Simulation summary

Task: estimate the DFT-r2SCAN result for MnRhAuSn (F-43m, cubic) (at a pressure of 15 GPa).
Answer: density of states within about 0.2 eV of the Fermi energy 0.414 states/eV per atom, average electron speed at the Fermi level 7.385 10⁵ m/s, spin polarization near the Fermi level -9.02 % and maximum site-projected spin moment 3.951 μ_B

Task: estimate the revPBE result for IrAl2 (P4/mmm, tetragonal).
Answer: second-order elastic constant C13 80.07 GPa, second-order elastic constant C33 382.4 GPa and second-order elastic constant C44 59.21 GPa

Q: What does DFT-PBE give for Al3PAs2 (Imm2, orthorhombic) (+2% strain along [100], no Poisson relaxation)?
A: The calculated VBM–CBM gap is 1.44 eV.

Q: What does DFT (LDA) give for ScSbSe2Te (R3m, rhombohedral) (uniaxial [1-100] strain of +1.5%) (remark: doubtful)?
A: The CBM effective mass is 0.50 m₀.

Q: What does DFT-PBEsol give for 3C-silicon carbide (F-43m, cubic) (+3% strain along [110], no Poisson relaxation)?
A: The hole conductivity effective mass (directional harmonic mean) is 0.488 m₀, the strain energy per atom is 13.86 meV per atom and the uniaxial stress σ (positive in tension) is 13.98 GPa.
Measurements on unstrained SiC (3C, F-43m) find a hole mass of 0.45 m_e.

Q: What does DFT (LDA) give for wurtzite Si0.5Ge0.5 (P6_3mc, hexagonal)?
A: The GH is 61.90 GPa, the E_Hill is 149.8 GPa, the relative energy E_rel (reference: Imm2 structure) is 22.38 meV per atom, the polycrystalline Poisson's ratio ν (Hill average) is 0.210 and the hardness (Vickers, empirical estimate) is 9.348 GPa.

Task: estimate the PET-MAD-S 1.6 (machine-learned potential) result for rock-salt boron arsenide.
Answer: formation energy from the elements 0.93 eV per atom

Task: estimate the SevenNet-l3i5 (machine-learned potential) result for Ge3Hf3N8 (R-3m, rhombohedral).
Answer: lowest optical phonon frequency at Γ (imaginary shown as negative) -32.80 cm⁻¹

Q: What does PET-OMat-S (machine-learned potential) give for ZrCoH2 (Cmmm, orthorhombic)?
A: The bulk modulus is 153 GPa.

Q: What does DFT-PBE give for TaC (F-43m)?
A: The density of states within about 0.2 eV of the Fermi energy is 0.355 states/eV per atom and the average electron speed at the Fermi level is 7.001 10⁵ m/s.

Q: What does CHGNet 0.3.0 (machine-learned potential) give for Ta3VN4O4 (Cm, monoclinic)?
A: The V/N is 13.4 Å3/atom.

Task: estimate the DFT-PBEsol result for Mo2GaC MAX phase (P6_3/mmc, hexagonal) (uniaxial [1-100] strain of -1.6%).
Answer: density of states within about 0.2 eV of the Fermi energy 0.545 states/eV per atom, strain energy per atom 2.132 meV per atom and uniaxial stress σ (positive in tension) -3.468 GPa

Q: What does DFT-PBE give for La2YAlO6 (P4/mmm, tetragonal) (at a pressure of 5 GPa)?
A: The V/N is 13.2 Å3/atom.

Q: What does PW91 give for Na2O (Pn-3m)?
A: The calculated VBM–CBM gap is 0.71 eV.

Task: estimate the PET-OMat-S (machine-learned potential) result for Co3Ni3Sn4S4 (Cm, monoclinic).
Answer: bulk modulus 85 GPa

Q: What does PET-OMat-S (machine-learned potential) give for FePtPd6 (Cmcm, orthorhombic)?
A: The bulk modulus is 131 GPa.

Q: What does PBEsol+D3 give for zinc-blende aluminum arsenide (F-43m, cubic) (+1.5% (001) biaxial strain)?
A: The V/N is 22.9 Å3/atom.
Measurements on unstrained AlAs (F-43m) find a volume of 22.67 Å³/atom (diffraction).

Q: What does MACE-MPA-0 (machine-learned potential) give for Sr2RuSnO6 (P4/mmm)?
A: The bulk modulus is 151 GPa.

Task: estimate the HSE06@PBE result for TaNb2AsO10 (Pm, monoclinic) (at a pressure of 16 GPa).
Answer: calculated minimum vertical band gap 2.809 eV

Q: What does DFT (LDA) give for CuHFCl (R3m) (+2% biaxial strain in the (0001) plane)?
A: The V/N is 15.9 Å3/atom.

Q: What does WC give for L11 PtCu (R-3m) (+2% uniaxial strain along [0001], other dimensions held)?
A: The density of states within about 0.2 eV of the Fermi energy is 0.440 states/eV per atom and the average electron speed at the Fermi level is 7.289 10⁵ m/s.

Task: estimate the DFT (LDA) result for YSiGeNbS8 (I-4m2, tetragonal) (-1% (001) biaxial strain).
Answer: V/N 20.7 Å3/atom

Task: estimate the DFT-PBE result for Ba2ZrTiO6 (Fm-3m).
Answer: ρ 6.048 g/cc, average nearest-neighbour interatomic distance 2.197 angstrom, a-axis length 8.242 angstrom and mean distance d_avg of the 4 nearest atoms from the Ba site 2.914 angstrom

Task: estimate the DFT-PBEsol result for ilmenite-type MnNiO3 ((11-20) plane strained biaxially by -2.4%, remaining dimensions unchanged).
Answer: magnetic moment 0.20 μ_B/atom
Experiment gives unstrained MnNiO3 (ilmenite, R-3) a saturation moment per atom of 0.14 μB (approximate, per formula unit).

Q: What does PET-OMAD-S (machine-learned potential) give for BAlAsSb (R3m)?
A: The GH is 21.07 GPa, the E_Hill is 55.82 GPa, the second-order elastic constant C11 is 67.94 GPa, the second-order elastic constant C12 is 28.11 GPa, the second-order elastic constant C13 is 74.40 GPa and the second-order elastic constant C33 is 153.6 GPa.

Q: What does DFT-PBE give for forsterite (Mg2SiO4) (Pnma) (+1.5% uniaxial strain along [100])?
A: The CBM effective mass is 0.40 m₀.

Task: estimate the PET-OMAD-S (machine-learned potential) result for ordered Ge0.25Si0.75 (P2/m, monoclinic) (uniaxial [100] strain of +1%) (remark: without LO-TO splitting).
Answer: highest-frequency Γ mode without LO–TO splitting 485 cm⁻¹
As measured, Ge0.25Si0.75 (diamond-type random alloy, Fd-3m) has a highest zone-centre phonon of 502 cm⁻¹ (film, 300 K, Raman scattering).

Task: estimate the r²SCAN+rVV10 result for RuPtGeSi (P21) (remark: doubtful: it includes the strain energy of another functional's geometry).
Answer: formation energy from the elements -0.38 eV per atom

Task: estimate the DFT-PBE result for GaBSb2 (P-4m2, tetragonal).
Answer: V/N 24.1 Å3/atom

Task: estimate the DFT-PBE result for Hg4S2SeTe (P3m1) (remark: without LO-TO splitting).
Answer: highest-frequency Γ mode without LO–TO splitting 245 cm⁻¹

Q: What does PET-MAD-S 1.6 (machine-learned potential) give for PbGe2Se3 (P-3m1) (on the lattice of PbSn2Se3)?
A: The lowest optical phonon frequency at Γ (imaginary shown as negative) is -121.0 cm⁻¹.

Task: estimate the DFT-PBEsol result for NaCl-type gallium(III) arsenide.
Answer: bulk modulus 85 GPa
In experiments on GaAs (F-43m), the bulk modulus is 74.8 GPa (single crystal, 300 K, from single-crystal elastic constants).